Computed values

| compound | space group | system | measured | method | remark | result |
|---|---|---|---|---|---|---|
| RhNi2AgAl4 | P4/mmm | - | - | revTPSS | - | average DOS within approximately ±0.2 eV of the Fermi level 0.428 states/eV per atom |
| HfSi2O6 | C2 | +1.6% equibiaxial strain in (001), other strain components zero | - | PET-OMAD-S (machine-learned potential) | - | total energy per atom referenced to zero strain 1.595 meV/atom; half-trace of the in-plane stress tensor (compression negative) 1.054 GPa |
| In2Ga2SSe3 | P3m1 | +2.4% biaxial strain in the (0001) plane | - | HSE06@PBE | - | calculated lowest direct band-gap energy E_dir 0.671 eV |
| CdSSe4 | Pmn2_1 | +1.6% strain along [100], no Poisson relaxation | - | r2SCAN+D3(BJ) | doubtful | electron band mass 0.54 m_e |
| La2Au4CdGe | R-3m | +2.4% biaxial strain in the (10-10) plane | - | DFT (PBEsol) | doubtful: the k-mesh, or the interpolation on it, may be too coarse | average DOS within approximately ±0.2 eV of the Fermi level 0.471 states/eV per atom |
| potassium silver telluride K5AgTe3 | P-62m | - | - | DFT (PBE) | - | calculated lowest direct band-gap energy E_dir 1.242 eV |
| Cu2O | Pn-3m | -1.5% biaxial strain in the (001) plane | unstrained Cu2O (Pn-3m): band gap 2.17 eV | HSE06+D3(BJ) | - | calculated Eg 2.02 eV |
| Al3P2As | P3m1 | - | - | PW91 | - | average volume per atom 21.7 Å3/atom |
| barium zirconium tin oxide Ba2ZrSnO6 | P4/mmm | pressurized to 3 GPa | - | CHGNet 0.3.0 (machine-learned potential) | - | average volume per atom 14.7 Å3/atom |
| WCrCuAl5 | P4/mmm | - | - | SevenNet-l3i5 (machine-learned potential) | without LO-TO splitting | highest Γ-point phonon frequency 358 cm-1 |
| intermetallic WAl2 | P6_222 | at the lattice parameters of WSi2 | WAl2 (P6422): bulk modulus 168 GPa (powder X-ray diffraction in a diamond-anvil cell to 31.5 GPa) | SevenNet-0 (machine-learned potential) | - | bulk elastic modulus 222 GPa |
| platinum palladium fluoride PtPdF8 | C2 | - | - | DFT (PBE) | - | lowest zone-centre optic mode frequency (negative when imaginary) 28.12 cm-1 |
| tantalum niobium oxide TaNbO4 | Pmmm | pressurized to 9 GPa | - | DFT (PBEsol) | - | average volume per atom 11.3 Å3/atom |
| osmium selenide OsSe2 | Pnnm | - | OsSe2 (Pa-3): volume 17.52 Å³/atom (diffraction) | DFT (PBE) | - | average volume per atom 18.8 Å3/atom |
| TiMo3Se3Te5 | P3m1 | +3% equibiaxial strain in (0001), other strain components zero | - | rev-vdW-DF2 | - | calculated Eg 0.00 eV |
| intermetallic MnCrTi2 | Fm-3m | - | - | MACE-MPA-0 (machine-learned potential) | - | Voigt–Reuss–Hill shear modulus 59.55 GPa; polycrystalline Young's modulus (Hill) 157.4 GPa; single-crystal elastic constant C11 281.0 GPa; single-crystal elastic constant C12 80.08 GPa; single-crystal elastic constant C44 41.37 GPa; ν_VRH 0.322 |
| cobalt ruthenium silicide Co2RuSi | Fm-3m | - | - | DFT (PBEsol) | doubtful | average DOS within approximately ±0.2 eV of the Fermi level 1.269 states/eV per atom |
| Zn5Se2Te3 | I-4m2 | - | - | PET-OMat-S+D3(BJ) (machine-learned potential) | - | bulk elastic modulus 53 GPa |
| chalcopyrite CuAlTe2 | - | - | band gap 2.06 eV | HSE06 hybrid DFT | - | calculated Eg 1.95 eV |
| HfNb2TiO8 | Cmm2 | +4.5% biaxial strain in the (010) plane, other dimensions held | - | LAK | - | spin polarisation of the electronic states near the Fermi level 92.77 %; maximum atom-resolved spin moment 0.843 μB |
| LiSbS2 | P4/mmm | - | - | MACE-MPA-0 (machine-learned potential) | - | total energy with respect to the P3m1 structure -48.18 meV/atom |
| baddeleyite-type TiO2 | P21/c | +3% biaxial strain in the (100) plane | unstrained TiO2 (phase not stated): band gap 3.0 eV (298 K) | WC | - | calculated Eg 2.24 eV |
| ZrMo2O8 | - | sheet, +3.2% uniaxial strain in its plane, at right angles to a shortest lattice vector, other dimensions held | - | PBE+U | - | electron affinity χ 5.32 eV |
| As | Pm-3m | - | As (R-3m): volume 21.30 Å³/atom (4 K, diffraction) | BLYP | - | average volume per atom 22.9 Å3/atom |